Q: What does r2SCAN give for a sheet of Ge2SSe (-1.2% biaxial strain in its plane)?
A: The ionization potential is 4.24 eV.

Q: What does PBE give for Ga2AlBi3 (P63mc)?
A: The density is 6.562 g/cm³, the mean distance to the nearest neighbour is 2.787 Å, the lattice constant a is 4.551 Å, the lattice constant c is 22.39 Å and the mean distance from the Bi site to its 4 nearest neighbours is 2.791 Å.

Task: estimate the PBE result for orthorhombic Fe-Mn-Pt-Ni compound FeMnPtNi (Pmmm, no. 47) (remark: not the ground state).
Answer: density of states within about 0.2 eV of the Fermi level 1.130 states/eV per atom, mean Fermi velocity 2.854 10⁵ m/s, spin polarisation near the Fermi level 25.09 % and largest spin moment on one atom 2.720 μB

Task: estimate the r2SCAN result for trigonal Ge5Si7 (P3m1, no. 156).
Answer: elastic constant C33 208.8 GPa, elastic constant C44 50.49 GPa, Poisson's ratio (Hill average) 0.204, Vickers hardness (empirical estimate) 9.637 GPa, longitudinal speed of sound in a polycrystal 6.845 km/s and transverse speed of sound in a polycrystal 4.176 km/s

Task: estimate the PBE+D3(BJ) result for a sheet of Mo3SnTe8 (+2.4% biaxial strain in its plane).
Answer: mean distance to the nearest neighbour 2.784 Å, height between the outermost atoms 10.99 Å, shortest distance from Sn to its first shell of neighbours 2.951 Å and longest distance from Sn to its first shell of neighbours 3.587 Å

Task: estimate the PBEsol result for GaAs (P63/mmc).
Answer: density of states within about 0.2 eV of the Fermi level 0.423 states/eV per atom and energy relative to the wurtzite structure 274.1 meV/atom

Task: estimate the PBE result for hexagonal ordered W0.4Mo0.6N (P-6m2, no. 187) (uniaxial strain ε = +1.6% along [0001]).
Answer: volume 10.4 Å³/atom

Q: What does Stillinger-Weber (force field) give for 6H-ZnS (biaxial ε_∥ = -3%, (0001) plane)?
A: The energy relative to the unstrained cell is 17.31 meV/atom and the mean in-plane stress, positive in tension is -5.796 GPa.

Q: What does PBEsol give for MnCu3N (P4/mmm) (remark: not the ground state)?
A: The magnetic moment is 0.59 μB/atom.

Q: What does r2SCAN give for a sheet of WSeTe (remark: doubtful)?
A: The electron affinity is 4.08 eV.

Task: estimate the PBEsol result for trigonal cadmium copper oxide CdCu2O3 (P3m1, no. 156) (biaxial ε_∥ = +0.8%, (0001) plane).
Answer: strain normal to the (0001) plane -0.802 %

Task: estimate the r2SCAN result for a sheet of gallium iodide GaI3.
Answer: electron affinity 4.68 eV

Measurements on unstrained FeNi3 (Pm-3m) find a volume of 11.14 Å³/atom (diffraction).
Q: What does PBE give for L12 FeNi3 (Pm-3m) (+0.5% uniaxial strain along [111])?
A: The volume is 11.1 Å³/atom.

Q: What does r2SCAN give for Ni5CdO8 (P1)?
A: The largest spin moment on one atom is 1.670 μB.

Task: estimate the r2SCAN+rVV10 result for ZrWO5 (I4mm) (remark: doubtful).
Answer: hole mass (harmonic mean over directions) 1.576 m_e

Task: estimate the GFN1-xTB (tight binding) result for trigonal Ga3P2As (P3m1, no. 156) (uniaxial strain ε = +2.25% along [0001]).
Answer: volume 23.3 Å³/atom

Task: estimate the GW (G₀W₀@PBE) result for Na3As (Fm-3m) (-1% uniaxial strain along [110]).
Answer: theoretical band gap 0.72 eV

Task: estimate the PET-OMat-S (machine-learned potential) result for monoclinic yttrium scandium indium arsenide Y2Sc3InAs6 (Cm, no. 8).
Answer: bulk modulus 74 GPa

Task: estimate the rev-vdW-DF2 result for monoclinic ordered Hf0.5Zr0.25Ti0.25S0.5Se1.5 (Cm, no. 8) (biaxial ε_∥ = +0.75%, (100) plane).
Answer: density of states within about 0.4 eV of the Fermi level 0.183 states/eV per atom, energy relative to the unstrained cell 0.939 meV/atom and mean in-plane stress, positive in tension 0.958 GPa

Q: What does PBE+D3(BJ) give for trigonal ordered SnReS3.5Se0.5 (P3m1, no. 156)?
A: The density of states within about 0.4 eV of the Fermi level is 0.350 states/eV per atom.

Task: estimate the PBE result for tetragonal SiTa (I-4m2, no. 119).
Answer: volume 16.9 Å³/atom

In the lab, CaTiO3 (Pnma) at ambient pressure shows a volume of 11.18 Å³/atom (diffraction).
Q: What does PBEsol give for cubic CaTiO3 (Pm-3m, no. 221) (pressurized to 8 GPa)?
A: The volume is 10.9 Å³/atom.

Q: What does HSE06 give for Ba2TiSnO6 (P4/mmm) (+1% biaxial strain in the (001) plane)?
A: The theoretical smallest direct gap is 3.152 eV.

Task: estimate the SevenNet-l3i5 (machine-learned potential) result for hexagonal ordered Ni2Sn0.5Si0.5 (P-6m2, no. 187) (remark: without LO-TO splitting).
Answer: highest zone-center phonon 301 cm-1

Q: What does PBE give for monoclinic yttrium scandium indium nitride YSc2InN4 (P2/m, no. 10)?
A: The electron effective mass is 0.29 m_e.

Task: estimate the TPSS result for rhombohedral silver gold oxide AgAu3O2 (R-3m, no. 166).
Answer: electron effective mass 0.80 m_e

Task: estimate the r2SCAN+rVV10 result for hexagonal lead cadmium selenide PbCdSe2 (P-6m2, no. 187) (with the lattice vectors of PbZnSe2).
Answer: mean distance to the nearest neighbour 2.653 Å and mean distance from the Cd site to its 3 nearest neighbours 2.533 Å

Q: What does SevenNet-l3i5 (machine-learned potential) give for tetragonal Na2Mg2CS (P4mm, no. 99)?
A: The volume is 18.1 Å³/atom.

Q: What does SCAN give for tetragonal titanium hydride Ti4H5 (P-42m, no. 111)?
A: The theoretical band gap is 0.00 eV.

Task: estimate the PBE result for tetragonal Pt-Cu-Al compound Pt2CuAl (P4/mmm, no. 123) (under biaxial strain of +1% in the (100) plane, other dimensions fixed).
Answer: theoretical band gap 0.00 eV

In the lab, unstrained La2Mn2O3Se2 (tetragonal layered, I4/mmm) shows an ordered moment of 4.5 μB (for Mn, neutron powder diffraction).
Task: estimate the r2SCAN result for tetragonal La2Mn2O3Se2 (I4/mmm, no. 139) (uniaxial strain ε = -2% along [100]).
Answer: largest spin moment on one atom 3.924 μB, energy relative to the unstrained cell 3.113 meV/atom and uniaxial stress, positive in tension -2.804 GPa

Q: What does WC give for orthorhombic Ag5AsS4 (Cmc21, no. 36)?
A: The theoretical smallest direct gap is 0.713 eV.